Calculated properties

Task: estimate the PBEsol result for CrNbSi [P-62m] (constrained to the NbCrGe lattice).
Answer: N(E) within ~0.2 eV of E_F 0.559 states/eV per atom

Task: estimate the r2SCAN result for CsCl-type OsTi.
Answer: C44 126.4 GPa, Poisson's ratio (Hill) 0.270, v_L (polycrystal) 5.853 km s⁻¹, v_t (polycrystal) 3.286 km s⁻¹ and θ_D^el 445.0 K

Q: What does PBE+D3 give for GaTlSSe [P-6m2] (remark: doubtful: the gap is so narrow that the bands may be crossed or inverted)?
A: The theoretical minimum vertical band gap is 0.139 eV.

Task: estimate the PBE+U result for Gd3Sc8Ru4 [Fm-3m].
Answer: largest local spin magnetic moment μ_spin 6.990 μB

Task: estimate the r2SCAN result for SnAuAg [I4/mmm].
Answer: N(E) within ~0.2 eV of E_F 0.336 states/eV per atom

Task: estimate the PBE result for Al2GaCaAs [P3m1].
Answer: ΔE_f -0.4 eV/atom

Task: estimate the MEAM (force field) result for 24R-SiC (sheared by +1.2% between the [0001] and [1-100] axes).
Answer: strain-induced change in total energy 0.530 meV per atom and shear stress 1.359 GPa

Q: What does PBEsol give for Al4SnZnO8 [C2/m] (remark: doubtful)?
A: The directionally averaged hole effective mass (harmonic mean) is 1.387 mₑ.

Task: estimate the PBE result for HgZnSTe [R3m] (remark: without LO-TO splitting).
Answer: highest optical phonon frequency at Γ 276 1/cm

Task: estimate the PBE result for SrRuO3 [I4/mcm] (+1.2% biaxial strain in the (001) plane).
Answer: total magnetic moment per atom 0.4 μB/atom
Measurements on unstrained SrRuO3 (orthorhombic) find a saturation moment per atom of 0.28 μB (low temperature).

Q: What does PET-OMat-S (machine-learned potential) give for ordered Ga0.5Al0.5N [P3m1] ((0001) plane strained biaxially by +2%)?
A: The strain-induced change in total energy is 11.40 meV per atom and the average in-plane normal stress (+ tensile, − compressive) is 7.881 GPa.

Q: What does rigid-ion Morse (force field) give for cubic SrTiO3 [Pm-3m] (+0.8% uniaxial strain along [110])?
A: The volume per atom is 12 Å³ per atom.
Experimentally, unstrained SrTiO3 (Pm-3m) has a volume of 11.91 Å³/atom (diffraction).

Q: What does r2SCAN give for a freestanding sheet of SnZrS4 (+2.4% in-plane uniaxial strain perpendicular to the shortest lattice vector, other dimensions fixed)?
A: The strain-induced change in total energy is 4.272 meV per atom and the uniaxial stress (tension positive) is 1.470 N/m.

Task: estimate the RPBE result for ordered In0.5Ga0.5P [P3m1].
Answer: wavenumber of the lowest-lying optical phonon at the Brillouin zone centre (negative if imaginary) 63.65 1/cm

Q: What does EAM (force field) give for CuCo [R-3m] (remark: without LO-TO splitting)?
A: The highest optical phonon frequency at Γ is 300 1/cm.

Task: estimate the optB88-vdW result for HgPNI2 [Amm2] (at a pressure of 1 GPa) (remark: doubtful: the k-points may have missed a band edge, or a crossing of bands).
Answer: m_e* 0.82 mₑ